First-principles data

r2SCAN meta-GGA run on Ni2Gd3 (C2/m) finished: net magnetization = 4.6 μB/atom; vs observed: net moment = 4.2 μB/atom (at 5 K, by magnetisation, on a polycrystal)
r2SCAN meta-GGA run on Y5CuAu4 (P4/mmm) finished: ratio of absorption cross-section to particle volume for a small sphere suspended in water at wavelengths of 400 to 700 nm = 30 μm²/μm³, ratio of absorption cross-section to particle volume for a small sphere suspended in water at wavelengths of 700 to 1350 nm = 6.1 μm²/μm³
r2SCAN meta-GGA run on SnNbTi2 (Ama2) finished: net magnetization = 0.4 μB/atom
r2SCAN meta-GGA run on Ru3VSc2 (Cmmm) finished: average interband ε₂ between 800 and 2500 nm = 22
r²SCAN+rVV10 run on C6H5BrN2 (P21/c) finished: mh at 2° to [100] = 1.6 m0, hole effective mass along [010] = 32 m0
r2SCAN meta-GGA run on Ag5Y4Sr (P4/mmm) finished: formation energy per atom = -0.3 eV per atom
r2SCAN meta-GGA run on LuSr2SbO6 (R-3) finished: ab-plane effective electron mass = 0.42 m0, me*[001] = 0.39 m0
r2SCAN meta-GGA run on YRuGe2 (Immm) finished: Y 4d contribution to N(EF) in states per eV per Y atom = 0.53, Ru 4d contribution to N(EF) in states per eV per Ru atom = 0.90, Ge 4s contribution to N(EF) in states per eV per Ge atom = 0.036, Ge 4p contribution to N(EF) in states per eV per Ge atom = 0.33
r2SCAN meta-GGA run on RhTa3 (P4/mmm) finished: computed E_gap = 0.0 eV; vs observed: RhTa3 (A15, Pm-3n): band gap = 0 eV (a metal, no gap)
r2SCAN meta-GGA run on Ho3NSe3 (C2/c) finished: closest Ho–N contact distance = 2.22 angstrom, closest Ho–Se contact distance = 2.80 angstrom
r²SCAN+rVV10 run on C6H6NO6PZn (P21/m) finished: n(C 2p) per atom summed over filled states = 2.5, C 2p-band center vs. VBM (occupied states) = -5.02 eV, n(P 3p) per atom summed over filled states = 1.3, P 3p-band center vs. VBM (occupied states) = -5.30 eV, n(O 2p) per atom summed over filled states = 4.9, O 2p-band center vs. VBM (occupied states) = -3.55 eV
r2SCAN meta-GGA run on Sn2In3IrLa3 (P-62m) finished: real dielectric function ε1(633 nm) = 6.7, imaginary part of the dielectric function at 633 nm = 20